Simulation summary

PBE gives the (010) surface of Ni2AlAs [Pmc21] (16.7 Å film) an electron work function of 4.7 eV.

PBEsol predicts that the (110) surface of PbSn [Pmma] (11.8 Å film) has an electron work function of 3.9 eV.

PBEsol predicts that the (001) face of monoclinic mercury antimonide (HgSb<sub>4</sub>) [P2<sub>1</sub>/c] (9.5 Å thick layer) has an electron work function of 4.5 eV.

PBEsol gives the (11-20) face of trigonal niobium carbide (Nb<sub>2</sub>C) [P-3m1] (7.8 Å thick layer) an electron work function of 3.5 eV.

PBE+D3(BJ) gives the tetragonal intermetallic AgCuAl<sub>2</sub>(110) surface [P4mm] (9.9 Å thick layer) an electron work function of 4.4 eV.

Experiment gives NiAl (Pm-3m) a work function of 4.8 eV (single crystal, (110) face). PBEsol predicts that the cubic intermetallic NiAl(001) surface [P2<sub>1</sub>3] (11.6 Å thick layer) has an electron work function of 4.2 eV.

r2SCAN predicts that the FeB-type HfSi(001) surface [Pnma] (15.6 Å thick layer) has an electron work function of 4.1 eV.

r2SCAN predicts that the NiAs-type VP(10-10) surface [P6<sub>3</sub>/mmc] (13.4 Å thick layer) has an electron work function of 4.9 eV.

PBE predicts that a neutral Va<sub>I</sub> center in a sheet of YCI (supercell of 24 atoms) (remark: doubtful) has an electron work function of 4.5 eV.

PBE gives the Cu3Au-type PdCu<sub>3</sub>(111) surface (8.4 Å thick layer) an electron work function of 4.8 eV.

PBEsol gives the Ti<sub>2</sub>AlC MAX phase(11-20) surface (7.6 Å thick layer) an electron work function of 3.2 eV.

LDA gives the orthorhombic ordered TiSi<sub>0.5</sub>Ge<sub>0.5</sub>(100) surface [Pmn2<sub>1</sub>] (7.3 Å thick layer) an electron work function of 4.2 eV.